{"compound": "Ba2GaFe3O8", "space_group": "P3", "method": "GGA-PBEsol", "remark": "not the ground state", "magnetic moment [μB/atom]": 1.07}
{"compound": "elemental tantalum", "space_group": "#229", "method": "r²SCAN", "volume [Å³/atom]": 18.0, "experiment": "volume = 18.01 Å³/atom (diffraction)"}
{"compound": "alpha-tetrathiafulvalene (C6H4S4)", "space_group": "P21/c", "method": "rVV10", "remark": "without LO-TO splitting", "highest zone-center phonon [cm-1]": 3140}
{"compound": "SnHg2Be3Se6", "space_group": "C2", "method": "r²SCAN", "electron effective mass [m_e]": 0.52}
{"compound": "NbMnCoPt", "space_group": "#47", "method": "PBEsol+DMFT", "largest lasting moment of a d shell in the paramagnet [μB]": 1.722, "largest instantaneous moment of a d shell [μB]": 2.536, "mass enhancement of the quasiparticles": 3.134}
{"compound": "Ge5S2SeTe2", "space_group": "I4mm", "method": "WC", "calculated band gap [eV]": 0.36}
{"compound": "Ti3Sn", "space_group": "Cmcm", "system": "-4.5% biaxial strain in the (001) plane", "method": "GGA-PBEsol", "volume [Å³/atom]": 16.3}
{"compound": "SrZn2O3", "space_group": "#71", "method": "SevenNet-0 (machine-learned potential)", "formation energy [eV/atom]": -1.86}
{"compound": "C4Se6", "space_group": "#14", "system": "external pressure of 4 GPa", "method": "SG4", "remark": "doubtful", "hole mass (harmonic mean over directions) [m_e]": 0.690}
{"compound": "CH3BrClF", "space_group": "Pnma", "method": "r²SCAN+rVV10", "volume [Å³/atom]": 13.9}
{"compound": "Co4PtPd4", "space_group": "#139", "method": "r²SCAN", "magnetic moment [μB/atom]": 1.03}
{"compound": "rubidium tetrafluoroaurate(III)", "space_group": "#123", "system": "external pressure of 10 GPa", "method": "MS0", "density of states within about 0.2 eV of the Fermi level [states/eV per atom]": 0.137}
{"compound": "BaSr2MgAs2O", "space_group": "I4mm", "method": "MACE-MPA-0 (machine-learned potential)", "volume [Å³/atom]": 27.2}
{"compound": "Co2PtFe4", "space_group": "#107", "method": "GGA-PBEsol", "formation energy [eV/atom]": -0.02}
{"compound": "MnPd2Li", "space_group": "#225", "method": "LDA", "magnetic moment [μB/atom]": 1.11}
{"compound": "TcPdO4", "space_group": "#14", "system": "+3% biaxial strain parallel to (001), zero out-of-plane strain", "method": "r²SCAN", "density of states within about 0.4 eV of the Fermi level [states/eV per atom]": 0.546, "mean in-plane stress, positive in tension [GPa]": 9.578}
{"compound": "Cu2ZnGeS3Te", "space_group": "#1", "system": "external pressure of 6 GPa", "method": "ωB97X", "calculated smallest direct gap [eV]": 5.723}
{"compound": "NbW2Al5", "space_group": "#123", "method": "PET-MAD-S 1.6 (machine-learned potential)", "remark": "without LO-TO splitting", "highest zone-center phonon [cm-1]": 354}
{"compound": "CrAg5", "space_group": "#65", "method": "GGA-PBEsol", "density [g/cm³]": 9.924, "mean distance to the nearest neighbour [Å]": 2.841, "lattice constant a [Å]": 4.056, "lattice constant b [Å]": 12.10, "lattice constant c [Å]": 4.031, "mean distance from the Ag site to its 12 nearest neighbours [Å]": 2.859}
{"compound": "Ca2YRuO6", "space_group": "#12", "method": "SevenNet-0 (machine-learned potential)", "remark": "not the ground state", "shear modulus (Hill average) [GPa]": 51.86, "Young's modulus (Hill average) [GPa]": 138.3, "Poisson's ratio (Hill average)": 0.333, "longitudinal speed of sound in a polycrystal [km/s]": 6.745, "transverse speed of sound in a polycrystal [km/s]": 3.375, "elastic Debye temperature [K]": 475.1}
{"compound": "MgIr2O6", "space_group": "Cmmm", "method": "MACE-MPA-0 (machine-learned potential)", "lowest optical phonon at the zone centre (negative if imaginary) [cm⁻¹]": 87.53}
{"compound": "KRb3Li4Te4", "space_group": "#107", "system": "under biaxial strain of -1.5% in the (001) plane", "method": "HISS", "electron effective mass [m_e]": 0.26}
{"compound": "V6WFe", "space_group": "#38", "method": "GGA-PBEsol", "volume [Å³/atom]": 12.8}
{"compound": "AuAgNi2In", "space_group": "R3m", "method": "LDA (VWN)", "density of states within about 0.2 eV of the Fermi level [states/eV per atom]": 0.922}
{"compound": "Ca4Ni4Si3Ge", "space_group": "#146", "system": "under biaxial strain of +3% in the (0001) plane", "method": "HSE", "density of states within about 0.4 eV of the Fermi level [states/eV per atom]": 0.260, "energy relative to the unstrained cell [meV/atom]": 13.88, "mean in-plane stress, positive in tension [GPa]": 3.633}
{"compound": "Pb4S2SeTe", "space_group": "#160", "method": "AM05", "remark": "doubtful: it includes the strain energy of another functional's geometry", "formation energy [eV/atom]": -0.55}
{"compound": "TaSn3Te8", "space_group": "#164", "method": "HSE06+D3(BJ)", "remark": "doubtful: it includes the strain energy of another functional's geometry", "formation energy [eV/atom]": -0.14}
{"compound": "Mo5Ge3", "space_group": "I4/mcm", "system": "at 4 GPa", "method": "r²SCAN", "density of states within about 0.4 eV of the Fermi level [states/eV per atom]": 0.621}
{"compound": "ZrPt2SSe5", "space_group": "#156", "method": "rev-vdW-DF2", "density [g/cm³]": 7.627, "mean distance to the nearest neighbour [Å]": 2.558, "lattice constant a [Å]": 3.742, "lattice constant c [Å]": 16.31, "mean distance from the Zr site to its 6 nearest neighbours [Å]": 2.644}
{"compound": "sulvanite NbCu3Te4", "space_group": "#215", "method": "HSE", "calculated smallest direct gap [eV]": 2.007}
{"compound": "MoWS6", "space_group": "P4mm", "method": "PET-OMAD-S (machine-learned potential)", "volume [Å³/atom]": 28.4}
{"compound": "Li2GeSe3", "space_group": "#8", "method": "r²SCAN", "remark": "without LO-TO splitting", "highest zone-center phonon [cm-1]": 474}